How well do first-principles methods describe Gd2Pt2O7 (Fd-3m)?

Lattice constant a: expt.: 10.263 Å (300 K, powder XRD) | calculated: PBE+U 10.37 Å